Simulation summary

## MgZnO2 [P3m1], (11-20) surface, 8.2 Å film
HSE06 results
calculated energy gap: 3.78 eV
measured: MgZnO2 (alloy, P63mc): band gap 4.5 eV (film)

## PtNiAl₂(100) slab [I4/mmm], film 4.1 angstroms in thickness
LDA results
E_vac − EF: 4.90 eV

## LiO4I [I41/a], sheet, 2 layers
PBE+D3(BJ) results
ionization energy: 8.38 eV

## C₄Si [R3̄m]
HSE06 results
calculated min. direct gap: 3.964 eV